Simulation summary

Formula & Symmetry & System & Method & Remark & Result & experiment \\
\hline
Th$_2$SbN$_2$ & I4/mmm & at 2 GPa & r2SCAN+SOC & - & density of states within about 0.2 eV of the Fermi level 0.210 states/eV per atom & - \\
RuPd$_2$NiGe$_4$ & Pm & - & PBE & - & density of states within about 0.2 eV of the Fermi level 0.367 states/eV per atom & - \\
CrFe$_3$Si$_4$ & R3 & - & PET-OMat-S (machine-learned potential) & without LO-TO splitting & top optical phonon 468 cm-1 & - \\
Hf$_2$Si$_3$C$_5$ & R3m & - & r2SCAN & - & mean electron mass 0.78 m_e & - \\
CoCuSn$_2$ & P$\bar{6}$m2 & - & PBE & - & lattice constant a 4.067 Å; lattice constant c 10.15 Å; density 8.221 g/cm³; mean distance to the nearest neighbour 2.572 Å; shortest distance from Co to its first shell of neighbours 2.454 Å; longest distance from Co to its first shell of neighbours 2.649 Å & - \\
TiAl & R-3m & - & r2SCAN & - & energy of formation -0.20 eV/atom & TiAl (P4/mmm): formation enthalpy = -80.2 kJ/mol \\
SnSSe & - & sheet & PBEsol & doubtful & ionization energy 5.57 eV & - \\
NbTiO4 & Pmn21 & - & r2SCAN & - & energy of formation -3.09 eV/atom & - \\
Sc2YN3 & P-3m1 & on the lattice of Sc2InN3 & PBEsol & - & mean distance to the nearest neighbour 2.252 Å; mean distance from the Y site to its 6 nearest neighbours 2.332 Å & - \\
RbBaNiO$_3$ & Cmce & - & r2SCAN & - & largest spin moment on one atom 1.770 μB & - \\
WMo$_5$Cr$_2$N$_8$ & Cm & - & PBEsol & - & lattice constant a 9.732 Å; lattice constant b 5.613 Å; lattice constant c 5.511 Å; density 9.706 g/cm³; mean distance to the nearest neighbour 2.076 Å; β of the conventional cell 90.17 ° & - \\
CdZnS2 & P3m1 & - & HSEsol & - & calculated band gap 2.34 eV & - \\
In$_5$Sb$_4$As & Imm2 & - & PET-MAD-S 1.6 (machine-learned potential) & - & bulk modulus 45 GPa & - \\
Ba2BiTaO6 & I4/m & +2.4% uniaxial strain along [001] & r2SCAN & - & volume 15.9 Å³/atom & - \\
YInSnMoS$_8$ & I$\bar{4}$m2 & - & PET-MAD-S 1.6 (machine-learned potential) & - & energy of formation -0.75 eV/atom & - \\
HfSSe & P3m1 & +3% shear strain between [1-100] and [11-20] & GW (G0W0@PBE) & - & calculated band gap 1.12 eV & - \\
BaCaTi$_2$O$_6$ & P4/mmm & +1.5% biaxial strain in the (001) plane & PBEsol & - & strain normal to the (001) plane -0.880 % & - \\
rhombohedral BiAlO3 & R3c & - & PBE & - & volume 11.4 Å³/atom & - \\
Ti$_2$CN & P$\bar{3}$m1 & - & PET-MAD-S 1.6 (machine-learned potential) & without LO-TO splitting & top optical phonon 722 cm-1 & - \\
Rb$_5$PF$_2$ & P4/mmm & - & PET-MAD-S 1.6 (machine-learned potential) & doubtful: it relaxed to a cell whose proportions differ from the given one's by over 8% & energy of formation -1.53 eV/atom & - \\
Cu2ZnSnS4 & I-4 & - & B3LYP & - & calculated band gap 1.51 eV & - \\
rock-salt indium mononitride & Fm$\bar{3}$m & - & AM05 & - & energy of formation 0.06 eV/atom & InN (wurtzite, P63mc): formation enthalpy = -19.3 kJ/mol \\
LaYCo$_4$Cu$_4$As$_4$ & Pm & - & PBE & - & net moment 0.19 μB/atom & - \\
RuWO5 & I4mm & at 1.5 GPa & rSCAN & - & net moment 0.21 μB/atom & - \\